Computed values

According to GGA-PBEsol, Hg2MnZnS2Se2 in #8 (remark: not the ground state) has a mean atomic volume of 24.0 Å³/atom.
At the rSCAN level, PdCuAl2 in #225 shows a mean atomic volume of 13.7 Å³/atom.
Experimentally, unstrained Mg2GeO4 (Fd-3m) has a volume of 10.01 Å³/atom (diffraction). According to rigid-ion Morse (force field), Mg2GeO4 in Fd-3m (+2.4% uniaxial strain along [001]) has a mean atomic volume of 10.5 Å³/atom.
According to HSE12s, K2N2Cl in #12 has a mean atomic volume of 24.0 Å³/atom.
Experimentally, ZrCo2Sn (Fm-3m) has a volume of 15.13 Å³/atom (diffraction). At the r²SCAN level, ZrCo2Sn in #139 shows a mean atomic volume of 15.3 Å³/atom.
At the PET-OMat-S (machine-learned potential) level, GaAl2B2N5 in #44 shows a mean atomic volume of 8.8 Å³/atom.
According to HSE, ScCdAg2 in #99 has a mean atomic volume of 19.7 Å³/atom.
According to MACE-MPA-0 (machine-learned potential), AgAlSiS4 in I-4 (-0.5% biaxial strain in the (001) plane) has a mean atomic volume of 22.4 Å³/atom.
According to HISS, Au2SnBi2 in #11 has a mean atomic volume of 26.8 Å³/atom.
At the WC level, K2AlInTe4 in #121 shows a mean atomic volume of 32.2 Å³/atom.
According to SCAN+rVV10, LiCd2GaTe4 in I-42m has a mean atomic volume of 32.0 Å³/atom.
At the PET-OMAD-S (machine-learned potential) level, Au2CdSnTe4 in #121 shows a mean atomic volume of 32.7 Å³/atom.
At the SCAN level, Sc2SeP in #166 shows a mean atomic volume of 19.6 Å³/atom.
At the r2SCAN-L level, GaAl5P6 in #115 (pressure: 3 GPa) shows a mean atomic volume of 19.7 Å³/atom.
According to HSE, ScNb2Pt6Ni3 in #12 has a mean atomic volume of 14.5 Å³/atom.
Experimentally, PtS (P42/mmc) has a volume of 18.36 Å³/atom (diffraction). At the DFT-LDA level, cooperite (platinous sulfide) shows a mean atomic volume of 17.9 Å³/atom.
According to r²SCAN, KSr2O6I in #148 (under biaxial strain of -0.75% in the (11-20) plane) has a mean atomic volume of 15.3 Å³/atom.
At the HSE level, TiTa2Nb3 in #123 (uniaxially strained by +3% along [110]) shows a mean atomic volume of 17.9 Å³/atom.
According to GGA-PBEsol, Cs2AuI in #123 has a mean atomic volume of 41.3 Å³/atom.
According to GGA-PBEsol, Ca2HgGe in #225 has a mean atomic volume of 24.4 Å³/atom.
Experiment gives NiNbP2 (Pnma) a volume of 13.78 Å³/atom (diffraction). According to r2SCAN+rVV10, NiNbP2 in #194 has a mean atomic volume of 13.9 Å³/atom.
At the AM05 level, Li4HgN2 in R-3m shows a mean atomic volume of 11.1 Å³/atom.
According to r²SCAN, BaSrMgB2S6 in Cm (-1% biaxial strain in the (100) plane) has a mean atomic volume of 21.6 Å³/atom.
At the r²SCAN level, BeHg3S4 in #121 shows a mean atomic volume of 22.4 Å³/atom.